{"formula": "CuPt-ordered Ga2PAs", "sg": "R3m", "xc": "SCAN", "remark": "doubtful: it includes the strain energy of another functional's geometry", "heat of formation [eV/atom]": -0.41}
{"formula": "hafnium titanium nitride (HfTiN)", "sg": "No. 31", "xc": "PET-OMAD-S (machine-learned potential)", "heat of formation [eV/atom]": -1.41}
{"formula": "LaCuAl3", "sg": "I4mm", "xc": "DFT-r2SCAN", "heat of formation [eV/atom]": -0.52}
{"formula": "AlCuPBr", "case": "atomically thin sheet, +0.5% equibiaxial in-plane strain", "xc": "DFT-r2SCAN", "electronic density of states near the Fermi level (within about 0.2 eV) [states/eV per atom]": 0.473}
{"formula": "tantalum niobium oxide (TaNbO5)", "sg": "No. 63", "xc": "DFT-r2SCAN", "effective mass of electrons [m_e]": 0.43}
{"formula": "Li2HgSn", "sg": "F-43m", "xc": "r2SCAN+D3(BJ)", "remark": "doubtful", "electronic density of states near the Fermi level (within about 0.2 eV) [states/eV per atom]": 0.075}
{"formula": "ScBa2SbS6", "sg": "No. 225", "xc": "DFT (LDA)", "mass density [g/cm³]": 4.432, "avg. NN distance rNN [Å]": 2.656, "a-axis length [Å]": 9.830, "mean distance between the scandium site and the 6 closest atoms [Å]": 2.466}
{"formula": "Ag2BiPS4", "sg": "C2/m", "xc": "PET-OMat-S+D3(BJ) (machine-learned potential)", "bulk elastic modulus [GPa]": 73}
{"formula": "Mg2Cd intermetallic", "sg": "No. 225", "xc": "PET-OMAD-S (machine-learned potential)", "remark": "without LO-TO splitting", "maximum zone-center phonon frequency (no LO-TO splitting) [cm^-1]": 189}
{"formula": "NiPS3", "sg": "No. 12", "xc": "PBE+D2", "largest local spin magnetic moment μ_spin [μB]": 1.106, "expt.": "ordered moment 1.05 μB (monoclinic layered honeycomb, for Ni, quoted from earlier experiment)"}
{"formula": "TiSi6C7", "sg": "No. 160", "case": "(0001) in-plane biaxial strain of +1.5%", "xc": "DFT-PBEsol", "effective mass of electrons [m_e]": 1.00}
{"formula": "3C-SiC", "sg": "F-43m", "case": "+2.4% uniaxial strain along [001]", "xc": "DFT-PBEsol", "mass density [g/cm³]": 3.177, "avg. NN distance rNN [Å]": 1.895, "distance from silicon to the closest atom in its first coordination shell [Å]": 1.895, "longest Si–X distance (X = first-shell neighbor) [Å]": 1.895, "mean transverse strain ε_trans [%]": -0.586, "expt.": "unstrained SiC (cubic, F-43m): density 3.2 g/cm³ (298 K)"}
{"formula": "cesium strontium tin chloride (Cs2SrSnCl6)", "sg": "No. 123", "xc": "PET-OMAD-S (machine-learned potential)", "remark": "without LO-TO splitting", "maximum zone-center phonon frequency (no LO-TO splitting) [cm^-1]": 255}
{"formula": "Hf2GeSiO8", "sg": "Cmmm", "xc": "MACE-MPA-0 (machine-learned potential)", "remark": "without LO-TO splitting", "maximum zone-center phonon frequency (no LO-TO splitting) [cm^-1]": 802}
{"formula": "Li2CuBi intermetallic", "sg": "No. 225", "xc": "AM05", "electronic density of states near the Fermi level (within about 0.2 eV) [states/eV per atom]": 0.335, "average vF [10⁵ m/s]": 7.503}
{"formula": "Tl6NI3", "sg": "Fm-3m", "xc": "DFT-PBEsol", "a-axis length [Å]": 11.62, "mass density [g/cm³]": 6.866, "avg. NN distance rNN [Å]": 2.919}
{"formula": "Ge5Sn", "sg": "No. 119", "xc": "DFT-PBE", "cell volume per atom [Å³/atom]": 26.1}
{"formula": "ZnGeO3 ilmenite", "case": "(10-10) in-plane biaxial strain of +1%", "xc": "rigid-ion Morse (force field)", "cell volume per atom [Å³/atom]": 9.9}
{"formula": "NaAsTe2", "sg": "No. 127", "case": "under 3 GPa pressure", "xc": "DFT-PBEsol", "electronic density of states near the Fermi level (within about 0.2 eV) [states/eV per atom]": 0.552}
{"formula": "La2YScO6", "sg": "P3m1", "xc": "DFT-PBE", "remark": "doubtful: it includes the strain energy of another functional's geometry", "heat of formation [eV/atom]": -3.45}
{"formula": "tetragonal perovskite TiPbO3", "case": "under biaxial strain of +1% in the (001) plane, other dimensions fixed", "xc": "PET-MAD-S 1.6 (machine-learned potential)", "remark": "doubtful: it relaxed to a cell whose proportions differ from the given one's by over 8%", "strain-induced change in total energy [meV/atom]": 2.442, "average of the two in-plane principal stresses (tension taken as positive) [GPa]": 2.918}
{"formula": "Janus SnSSe", "sg": "P3m1", "case": "+1.5% biaxial strain in the (0001) plane", "xc": "DFT (LDA)", "effective mass of electrons [m_e]": 0.27}
{"formula": "VSnS4", "sg": "P2/m", "case": "+0.75% biaxial strain in the (100) plane", "xc": "PBE+D3(BJ)", "remark": "not the ground state", "cell volume per atom [Å³/atom]": 19.6}
{"formula": "Si8CGe7", "sg": "No. 38", "xc": "DFT-PBE", "electronic density of states near the Fermi level (within about 0.4 eV) [states/eV per atom]": 0.061}
{"formula": "antiperovskite Sc3BPb", "xc": "PET-MAD-S 1.6 (machine-learned potential)", "cell volume per atom [Å³/atom]": 20.4, "expt.": "volume 19.75 Å³/atom (diffraction)"}
{"formula": "indium gallium aluminum oxide (In2GaAlO6)", "sg": "No. 187", "xc": "DFT-PBE", "remark": "without LO-TO splitting", "maximum zone-center phonon frequency (no LO-TO splitting) [cm^-1]": 694}
{"formula": "GeTa2C2Sn", "sg": "No. 156", "xc": "PW91", "electronic density of states near the Fermi level (within about 0.2 eV) [states/eV per atom]": 0.525}
{"formula": "ordered In0.5Al0.5Sb", "sg": "No. 160", "xc": "DFT-r2SCAN", "cell volume per atom [Å³/atom]": 32.3}
{"formula": "lithium lutetium aluminum selenide (LiLu4AlSe8)", "sg": "No. 216", "xc": "HSE06@PBE", "theoretical bandgap energy [eV]": 1.47}
{"formula": "lead silicide (Pb3Si5)", "sg": "No. 160", "xc": "DFT-PBE", "heat of formation [eV/atom]": 0.38}
{"formula": "gray Se", "case": "+2% strain applied along the [11-20] axis", "xc": "GLLB-SC", "remark": "doubtful", "direction-averaged hole mass mh (harmonic mean) [m_e]": 0.416, "expt.": "unstrained Se (trigonal, P3121): hole mass 1.4 m_e (density-of-states)"}
{"formula": "titanium tantalum oxide (TiTaO4)", "sg": "No. 65", "xc": "optB88-vdW", "electronic density of states near the Fermi level (within about 0.2 eV) [states/eV per atom]": 0.524, "spin polarization near the Fermi level [%]": 44.89, "largest local spin magnetic moment μ_spin [μB]": 0.428}